| Formula | Space group | System | expt. | Method | Remark | Result |
|---|---|---|---|---|---|---|
| Cd2 Mg3 Se6 Zn1 | P3m1 | - | - | optB86b-vdW | - | hole mass (harmonic mean over directions) 0.383 m_e |
| Ni1 O1 | R-3m | -2.25% uniaxial strain along [11-20], other dimensions held | unstrained Ni1 O1 (R-3m): band gap = 4.0 eV (powder, O K-edge x-ray emission and absorption) | PBEsol | - | calculated band gap 0.7 eV |
| Cs2 Se4 Sn2 Sr1 | C2/m | - | - | HSE06 | - | formation energy -1.2 eV per atom |
| stannite Cu2ZnGeSe4 | I-42m | +2% biaxial strain in the (001) plane | unstrained Cu2ZnGeSe4 (I-42m): a = 5.61 Å (reported as stannite, Cu/Zn disorder likely, X-ray diffraction); unstrained Cu2ZnGeSe4 (tetragonal stannite, I-42m): density = 5.54 g/cm³ (calculated from X-ray cell) | r2SCAN | - | lattice constant a 5.690 Å; lattice constant c 10.92 Å; density 5.457 g/cm³; mean distance to the nearest neighbour 2.417 Å; shortest distance from Zn to its first shell of neighbours 2.499 Å; longest distance from Zn to its first shell of neighbours 2.499 Å |
| Ga1 P1 Sr1 | P3m1 | - | - | BEEF-vdW | - | hole mass (harmonic mean over directions) 0.329 m_e; shear modulus (Hill average) 25.42 GPa; Young's modulus (Hill average) 62.82 GPa; elastic constant C11 76.16 GPa; elastic constant C12 21.75 GPa |
| Ag3 Nb1 Se2 Te2 | Cmm2 | - | - | SevenNet-0 (machine-learned potential) | without LO-TO splitting | highest zone-center phonon 275 cm⁻¹ |
| Ga1 H4 In1 Na2 | Amm2 | +2.4% uniaxial strain along [001] | - | PET-OMat-S (machine-learned potential) | - | energy relative to the unstrained cell 0.904 meV/atom; uniaxial stress, positive in tension 0.710 GPa |
| K3 Nb1 O9 Ta2 | P-3m1 | - | - | r2SCAN | without LO-TO splitting | highest zone-center phonon 903 cm⁻¹ |
| MgHfGeO5 | Cmc21 | - | - | TM | - | electron effective mass 0.47 electron masses |
| CaHfNbIr2 | I-4m2 | - | - | PET-OMat-S (machine-learned potential) | without LO-TO splitting | highest zone-center phonon 212 cm⁻¹ |
| Ag1 O8 Se2 Tl1 | C2/m | - | - | PET-MAD-S 1.6 (machine-learned potential) | without LO-TO splitting | highest zone-center phonon 925 cm⁻¹ |
| La2 O6 Sr1 Ti1 | C2/m | - | - | PBEsol | - | electron effective mass 1.41 electron masses |
| Lu2TeSeH2 | P-6m2 | - | - | PET-OMat-S (machine-learned potential) | - | volume 17 Å³ per atom |
| N2 Ti1 W1 | I4₁/amd | - | - | r2SCAN | - | volume 10 Å³ per atom |
| stannite-type Cu₂HgSiTe₄ | - | +0.8% uniaxial strain along [100] | - | GW (G0W0 from r2SCAN) | - | calculated smallest direct gap 0.484 eV |
| Al4 Ir1 Si2 Sr1 | P4/mmm | - | - | PET-OMAD-S (machine-learned potential) | - | bulk modulus 88 GPa |